- LaAu2ZnGa2 in P-3m1, (11-20) surface, 4.4 Å film: DFT-PBEsol mean density of states in a window of roughly ±0.2 eV centred on EF 0.628 states/eV per atom
- ScTiIrCo in F-43m, W substituting for Ti, 1 in 8: DFT-PBEsol energy of substitution 1.96 eV
- LaIr2Al3 in Cmcm, neutral Al-on-Ir antisite, 24-atom cell: hybrid DFT (HSE06) mean density of states in a window of roughly ±0.4 eV centred on EF 0.355 states/eV per atom
- cesium nickel trifluoride (CsNiF3) in R3m, Sb substitutional on Ni (site 1 of 2), 1/6 substitution: hybrid DFT (HSE06) (remark: doubtful: the moment doesn't fit the electron count, so bands are partly filled on this k-mesh) theoretical largest energy gap near the Fermi level 3.217 eV, theoretical E_gap (HOMO-LUMO) 0.000 eV, total spin magnetic moment of the cell 1.999 μ_B, largest local magnetic moment (spin contribution) 1.787 μ_B
- Ti2TaNi2Al5 in P4/mbm: EAM (force field) (remark: doubtful: it relaxed to a cell whose proportions differ from the given one's by over 8%) G_VRH 23.45 GPa, Hill-averaged Young's modulus 64.64 GPa, elastic tensor component C11 119.4 GPa, elastic tensor component C12 85.21 GPa, elastic tensor component C13 69.80 GPa, elastic tensor component C33 110.5 GPa
- ordered In0.75Ga0.25P in R3m, Sb substitutional on P (site 4 of 8), 1/24 substitution: GW (G0W0 from r2SCAN) theoretical largest energy gap near the Fermi level 1.024 eV, theoretical E_gap (HOMO-LUMO) 1.024 eV [lab value: In0.75Ga0.25P (P63mc): band gap 1.6 eV (nanostructure, 10 K, photoluminescence assigned to band-to-band emission)]
- TiCu4 (001) surface in Pnma, 12.8 Å thin film: BEEF-vdW (remark: doubtful: it includes the strain energy of another functional's geometry) surface energy γ 1.69 J m⁻²
- ordered GaSe0.625S0.375 in P3m1, Zn substitutional on Ga (site 2 of 8), 1/24 substitution: r2SCAN+D3(BJ) (remark: doubtful) total spin magnetic moment of the cell 0.125 μ_B, largest local magnetic moment (spin contribution) 0.014 μ_B
- Nb5Ni4P4 in P-1, Sb substitutional on P, 1/8 substitution: r2SCAN+rVV10 mean density of states in a window of roughly ±0.4 eV centred on EF 0.474 states/eV per atom
- ScCr2W3 in Cm: PET-OMat-S (machine-learned potential) atomic volume 15.2 Å3/atom
- U3As4 in I-43d, Y substitutional on U, 1/12 substitution: DFT-PBEsol mean density of states in a window of roughly ±0.4 eV centred on EF 1.934 states/eV per atom, electron spin polarization in an energy window around EF 76.60 %, total spin magnetic moment of the cell 20.84 μ_B, largest local magnetic moment (spin contribution) 1.702 μ_B
- Mg3ZnCd2S4Se2 in P1: DFT (r2SCAN) theoretical density 3.743 g/cm3, ⟨dNN⟩ 2.439 Å, unit-cell parameter a 6.616 Å, cell length b 7.065 Å, lattice parameter c 7.096 Å, average nearest-neighbor distance around Mg (CN = 4) 2.473 Å
- zirconium(IV) selenide (ZrSe2) in R-3m: HSE06+D3 electron effective mass 0.42 m_0
- ordered NpAs0.25P0.75 in Im-3m: LDA (VWN) mean density of states in a window of roughly ±0.4 eV centred on EF 2.483 states/eV per atom, electron spin polarization in an energy window around EF 84.62 %, largest local magnetic moment (spin contribution) 3.433 μ_B
- MnCr2TeO8 in Cmmm, (010) surface, 9.6 Å film: PBEsol+DMFT (remark: not the ground state) theoretical band-gap energy 1.56 eV
- hexagonal pentaniobium trisilicide, Ge substitutional on Si, 1/12 substitution: SG4 (remark: doubtful: the cells may differ in a second way, such as a distortion that only some of them made, so their differences needn't come from the stated change) mean density of states in a window of roughly ±0.4 eV centred on EF 0.646 states/eV per atom